1. TaNb3CO3 in R3m: MACE-MPA-0 (machine-learned potential) Hill shear modulus 74.05 GPa, aggregate Young's modulus Y (VRH) 203.2 GPa, elastic stiffness constant C11 417.0 GPa, elastic stiffness constant C12 222.2 GPa, elastic stiffness constant C13 187.2 GPa, elastic stiffness constant C33 367.6 GPa
2. Al2InN6Sc3 in C2, No. 5: PET-OMat-S (machine-learned potential) Hill shear modulus 127.2 GPa, aggregate Young's modulus Y (VRH) 315.1 GPa, Hill-averaged Poisson ratio 0.239, polycrystalline longitudinal sound velocity 8.627 km s⁻¹, aggregate shear-wave velocity VS 5.055 km s⁻¹, θD from the mean sound velocity 755.4 K
3. CdPbSeTe in R3m, No. 160: PBEsol Hill shear modulus 22.12 GPa, aggregate Young's modulus Y (VRH) 58.33 GPa, elastic stiffness constant C11 80.88 GPa, elastic stiffness constant C12 38.44 GPa, elastic stiffness constant C13 41.96 GPa, elastic stiffness constant C33 75.36 GPa
4. GaInS3 in R3c, No. 161: SevenNet-l3i5+D3(BJ) (machine-learned potential) Hill shear modulus 12.90 GPa, aggregate Young's modulus Y (VRH) 36.46 GPa, elastic stiffness constant C11 116.9 GPa, elastic stiffness constant C12 84.71 GPa, elastic stiffness constant C13 36.67 GPa, elastic stiffness constant C33 97.40 GPa
5. MgO in Fm-3m: PBE+D3(BJ) Hill shear modulus 129.2 GPa, aggregate Young's modulus Y (VRH) 305.2 GPa, elastic stiffness constant C11 302.8 GPa, elastic stiffness constant C12 87.77 GPa, elastic stiffness constant C44 146.1 GPa [experiment: shear modulus 130.8 GPa, Young's modulus 310 GPa (NaCl type, polycrystal), C11 297.08 GPa (single crystal, 298 K), C12 95 GPa (periclase, single crystal), C44 156.13 GPa (single crystal, 298 K)]
6. rock-salt GaN in Fm-3m, No. 225: GFN1-xTB (tight binding) Hill shear modulus 65.77 GPa, aggregate Young's modulus Y (VRH) 165.7 GPa, elastic stiffness constant C11 209.8 GPa, elastic stiffness constant C12 67.77 GPa, elastic stiffness constant C44 62.50 GPa, Hill-averaged Poisson ratio 0.260 [experiment: GaN (P63mc): shear modulus 123 GPa (isotropic average of measured elastic constants), Young's modulus 308 GPa (single crystal), Poisson's ratio 0.255 (isotropic average of measured elastic constants)]
7. ordered Ga0.8Al0.2P0.6As0.4 in Cm, No. 8: GFN1-xTB (tight binding) Hill shear modulus 35.69 GPa, aggregate Young's modulus Y (VRH) 90.47 GPa, Hill-averaged Poisson ratio 0.268, theoretical Vickers hardness (Hv, empirical model) 5.389 GPa, polycrystalline longitudinal sound velocity 5.292 km s⁻¹, aggregate shear-wave velocity VS 2.981 km s⁻¹
8. BiGaO3 in C2/m, No. 12: MACE-MPA-0 (machine-learned potential) Hill shear modulus 31.39 GPa, aggregate Young's modulus Y (VRH) 85.23 GPa, Hill-averaged Poisson ratio 0.358, polycrystalline longitudinal sound velocity 4.421 km s⁻¹, aggregate shear-wave velocity VS 2.080 km s⁻¹, θD from the mean sound velocity 282.9 K
9. IrCo3Si4 in R3: PBE (remark: doubtful) Hill shear modulus 97.44 GPa, aggregate Young's modulus Y (VRH) 255.5 GPa, elastic stiffness constant C11 349.6 GPa, elastic stiffness constant C12 159.4 GPa, elastic stiffness constant C13 155.1 GPa, elastic stiffness constant C33 394.1 GPa
10. Ge11Sn in P3m1: GFN1-xTB (tight binding) Hill shear modulus 25.99 GPa, aggregate Young's modulus Y (VRH) 69.11 GPa, elastic stiffness constant C11 101.0 GPa, elastic stiffness constant C12 56.99 GPa, elastic stiffness constant C13 42.51 GPa, elastic stiffness constant C33 122.1 GPa
11. K2TaBiO6 in Fm-3m: MACE-MPA-0 (machine-learned potential) Hill shear modulus 86.10 GPa, aggregate Young's modulus Y (VRH) 208.7 GPa, elastic stiffness constant C11 269.0 GPa, elastic stiffness constant C12 46.57 GPa, elastic stiffness constant C44 72.49 GPa, Hill-averaged Poisson ratio 0.212
12. EuZnAlP2 in P21/m: SevenNet-0 (machine-learned potential) Hill shear modulus 26.11 GPa, aggregate Young's modulus Y (VRH) 69.50 GPa
13. Hf2NS in Pmm2, No. 25: MACE-MPA-0 (machine-learned potential) Hill shear modulus 86.44 GPa, aggregate Young's modulus Y (VRH) 224.3 GPa, Hill-averaged Poisson ratio 0.297, polycrystalline longitudinal sound velocity 5.139 km s⁻¹, aggregate shear-wave velocity VS 2.761 km s⁻¹, θD from the mean sound velocity 374.2 K
14. ordered CdSe0.25S0.75 in P-43m, No. 215: PET-OMat-S (machine-learned potential) Hill shear modulus 17.34 GPa, aggregate Young's modulus Y (VRH) 46.67 GPa, elastic stiffness constant C11 63.86 GPa, elastic stiffness constant C12 43.72 GPa, elastic stiffness constant C44 24.95 GPa, Hill-averaged Poisson ratio 0.346
15. NbMoCo4 in F-43m: SevenNet-0 (machine-learned potential) Hill shear modulus 57.91 GPa, aggregate Young's modulus Y (VRH) 159.6 GPa, elastic stiffness constant C11 281.1 GPa, elastic stiffness constant C12 186.8 GPa, elastic stiffness constant C44 66.42 GPa
16. HfInZr in Ima2, No. 46: PET-OMAD-S (machine-learned potential) Hill shear modulus 53.45 GPa, aggregate Young's modulus Y (VRH) 136.8 GPa
17. Y4PSe3 in Pm-3m: PBE Hill shear modulus 43.34 GPa, aggregate Young's modulus Y (VRH) 110.5 GPa, elastic stiffness constant C11 197.6 GPa, elastic stiffness constant C12 23.56 GPa, elastic stiffness constant C44 26.08 GPa
18. ordered Mg0.4Hg0.6S0.8Se0.2 in R3m, No. 160: SevenNet-0 (machine-learned potential) Hill shear modulus 13.20 GPa, aggregate Young's modulus Y (VRH) 36.19 GPa, elastic stiffness constant C11 65.71 GPa, elastic stiffness constant C12 42.79 GPa, elastic stiffness constant C13 31.88 GPa, elastic stiffness constant C33 74.63 GPa
19. Co9Pt2Pd in P4/mmm: EAM (force field) Hill shear modulus 56.43 GPa, aggregate Young's modulus Y (VRH) 153.9 GPa, elastic stiffness constant C11 226.5 GPa, elastic stiffness constant C12 169.4 GPa, elastic stiffness constant C13 169.6 GPa, elastic stiffness constant C33 225.9 GPa
20. InGaAl2O6 in R3: MACE-MPA-0 (machine-learned potential) Hill shear modulus 94.84 GPa, aggregate Young's modulus Y (VRH) 244.9 GPa, elastic stiffness constant C11 356.9 GPa, elastic stiffness constant C12 149.6 GPa, elastic stiffness constant C13 108.5 GPa, elastic stiffness constant C33 319.1 GPa
21. ordered HfGe0.5Si0.5O4 in Cmm2, No. 35: SevenNet-l3i5 (machine-learned potential) Hill shear modulus 116.2 GPa, aggregate Young's modulus Y (VRH) 295.0 GPa, Hill-averaged Poisson ratio 0.270, polycrystalline longitudinal sound velocity 6.982 km s⁻¹, aggregate shear-wave velocity VS 3.921 km s⁻¹, θD from the mean sound velocity 589.0 K
22. AlFeLa2O6 in P4/mmm, No. 123: MACE-MPA-0 (machine-learned potential) Hill shear modulus 103.1 GPa, aggregate Young's modulus Y (VRH) 259.4 GPa, elastic stiffness constant C11 307.2 GPa, elastic stiffness constant C12 111.7 GPa, elastic stiffness constant C13 116.7 GPa, elastic stiffness constant C33 300.4 GPa
23. CoMnSc in Amm2, No. 38: MACE-MPA-0 (machine-learned potential) Hill shear modulus 51.70 GPa, aggregate Young's modulus Y (VRH) 137.5 GPa, Hill-averaged Poisson ratio 0.330, polycrystalline longitudinal sound velocity 5.672 km s⁻¹, aggregate shear-wave velocity VS 2.858 km s⁻¹, θD from the mean sound velocity 396.9 K
24. Mg3SeTe2 in I-4m2, No. 119: PBEsol Hill shear modulus 12.43 GPa, aggregate Young's modulus Y (VRH) 33.74 GPa, elastic stiffness constant C11 60.63 GPa, elastic stiffness constant C12 24.56 GPa, elastic stiffness constant C13 34.59 GPa
25. NiO in Fm-3m: r2SCAN (remark: not the ground state) Hill shear modulus 99.15 GPa, aggregate Young's modulus Y (VRH) 257.9 GPa, elastic stiffness constant C12 130.8 GPa, elastic stiffness constant C44 83.84 GPa, max. atomic spin moment ms 1.694 μ_B, aggregate shear-wave velocity VS 3.833 km s⁻¹ [experiment: shear modulus 90.77 GPa (single crystal, 298 K), Young's modulus 220 GPa (298 K, fully dense), C12 125 GPa, C44 105 GPa (NaCl-type, 296 K), ordered moment 2 μB (rock salt, for Ni), transverse speed of sound 3.68 km/s (293 K)]
26. AgCuS in Cmcm: PET-OMat-S (machine-learned potential) Hill shear modulus 13.42 GPa, aggregate Young's modulus Y (VRH) 36.49 GPa, Hill-averaged Poisson ratio 0.360, polycrystalline longitudinal sound velocity 3.209 km s⁻¹, aggregate shear-wave velocity VS 1.501 km s⁻¹, θD from the mean sound velocity 188.8 K
27. AgLiTe in P4/nmm, No. 129: MACE-MPA-0 (machine-learned potential) Hill shear modulus 15.34 GPa, aggregate Young's modulus Y (VRH) 41.11 GPa, elastic stiffness constant C11 77.90 GPa, elastic stiffness constant C12 32.80 GPa, elastic stiffness constant C13 28.02 GPa, elastic stiffness constant C33 58.03 GPa
28. B2CoMn in P2_1/m, No. 11: PET-OMat-S (machine-learned potential) Hill shear modulus 150.8 GPa, aggregate Young's modulus Y (VRH) 378.7 GPa, Hill-averaged Poisson ratio 0.255, polycrystalline longitudinal sound velocity 8.097 km s⁻¹, aggregate shear-wave velocity VS 4.643 km s⁻¹, θD from the mean sound velocity 766.5 K
29. CrFeNiPt in P4mm, No. 99: PET-OMat-S (machine-learned potential) Hill shear modulus 103.1 GPa, aggregate Young's modulus Y (VRH) 261.8 GPa, elastic stiffness constant C11 363.6 GPa, elastic stiffness constant C12 41.47 GPa, elastic stiffness constant C13 144.2 GPa, elastic stiffness constant C33 319.9 GPa
30. wurtzite GaAs in P63mc: PBE Hill shear modulus 39.86 GPa, aggregate Young's modulus Y (VRH) 97.83 GPa, ΔE relative to the ZB phase 12.91 meV per atom [experiment: GaAs (F-43m): Young's modulus 116 GPa; GaAs (phase not stated): shear modulus 46.6 GPa (isotropic average)]
31. Mg3ZnSe4 in Pm-3m: PBEsol+D3(BJ) Hill shear modulus 47.79 GPa, aggregate Young's modulus Y (VRH) 118.1 GPa, elastic stiffness constant C11 149.3 GPa, elastic stiffness constant C12 37.11 GPa, elastic stiffness constant C44 42.95 GPa, Hill-averaged Poisson ratio 0.236
32. Cd6S5Se in Cm, No. 8: Stillinger-Weber (force field) Hill shear modulus 39.68 GPa, aggregate Young's modulus Y (VRH) 97.45 GPa